DFT results

| Compound | Symmetry | System | Functional | Remark | Result | experiment |
|---|---|---|---|---|---|---|
| SnSi3O8 | P2/m | - | revPBE | - | harmonic average of the effective mass of holes over crystal directions 1.481 m0 | - |
| TiSiO₄ | P2₁/c | - | DFT-PBEsol | - | harmonic average of the effective mass of holes over crystal directions 1.692 m0 | - |
| SnGeSeTe | Pmn2₁ | - | rev-vdW-DF2 | doubtful: the gap is so narrow that the bands may be inverted | harmonic average of the effective mass of holes over crystal directions 0.205 m0 | - |
| WMo3S6Se2 | Pm | +1% uniaxial strain along [010], other dimensions held | GLLB-SC | - | harmonic average of the effective mass of holes over crystal directions 0.786 m0 | - |
| ZrGe₂O₆ | C222 | - | DFT-PBE | doubtful | harmonic average of the effective mass of holes over crystal directions 2.843 m0 | - |
| Ge₂N₂O | Cmc2₁ | - | DFT-PBE | - | harmonic average of the effective mass of holes over crystal directions 1.516 m0 | - |
| Al₃InO₆ | R3 | - | DFT-PBEsol | - | harmonic average of the effective mass of holes over crystal directions 2.109 m0 | - |
| CdCl₂ | R3̄m | - | r²SCAN+D3(BJ)-ATM | doubtful | harmonic average of the effective mass of holes over crystal directions 1.362 m0 | - |
| ZnHgH3F | Amm2 | - | PBE+D3 | - | harmonic average of the effective mass of holes over crystal directions 0.493 m0 | - |
| RbBSe₃ | P2₁/c | +1.6% (100) biaxial strain | DFT-PBEsol | - | harmonic average of the effective mass of holes over crystal directions 1.161 m0; elastic strain energy 1.288 meV atom⁻¹; mean in-plane stress σ∥ (positive = tensile) 0.659 GPa | - |
| alpha-SnSe | Pnma | +1.2% (100) biaxial strain | GLLB-SC | - | harmonic average of the effective mass of holes over crystal directions 0.298 m0 | unstrained SnSe (orthorhombic Pnma (layered, black-phosphorus-like)): hole mass 0.2 m_e (Shubnikov-de Haas oscillations) |
| AlB₅P₆ | Cm | uniaxially strained by +0.8% along [100] | GFN1-xTB (tight binding) | - | harmonic average of the effective mass of holes over crystal directions 0.230 m0; elastic strain energy 0.621 meV atom⁻¹; uniaxial normal stress (compression negative) 1.845 GPa | - |
| Al₄P₃As | R3m | uniaxially strained by +1% along [112̄0], zero transverse strain | WC | - | harmonic average of the effective mass of holes over crystal directions 0.370 m0 | - |
| 2H-SnS₂ | P3̄m1 | -0.8% (0001) biaxial strain | PBE+D3(BJ) | - | harmonic average of the effective mass of holes over crystal directions 0.904 m0; elastic strain energy 1.348 meV atom⁻¹; mean in-plane stress σ∥ (positive = tensile) -1.212 GPa | - |
| HgZn2S2Se | P3m1 | - | TASK | - | harmonic average of the effective mass of holes over crystal directions 0.395 m0 | - |
| AlGaP₂ | P3m1 | - | RPBE | - | harmonic average of the effective mass of holes over crystal directions 0.317 m0 | - |
| marcasite-type OsSb₂ | - | - | DFT-r2SCAN | - | harmonic average of the effective mass of holes over crystal directions 0.434 m0 | - |
| SnZnO₂ | P4mm | - | r²SCAN+rVV10 | doubtful | harmonic average of the effective mass of holes over crystal directions 1.006 m0 | - |
| In2Al3As5 | R3m | - | DFT-PBE | - | harmonic average of the effective mass of holes over crystal directions 0.169 m0 | - |
| SnSiO₄ | Pmma | - | DFT-PBE | doubtful | harmonic average of the effective mass of holes over crystal directions 1.597 m0 | - |
| MgGeO3 | I4/mcm | at 7.5 GPa | DFT-PBE | doubtful | harmonic average of the effective mass of holes over crystal directions 2.030 m0 | - |
| Ga₈Se₇S | P3m1 | at 1.5 GPa | PBE+D3(BJ) | - | harmonic average of the effective mass of holes over crystal directions 0.201 m0 | - |
| KBiZr₂O₆ | Pmm2 | - | DFT-PBE | doubtful | harmonic average of the effective mass of holes over crystal directions 1.832 m0 | - |
| GeSiO₄ | I4₁md | - | DFT-PBE | - | harmonic average of the effective mass of holes over crystal directions 1.279 m0 | - |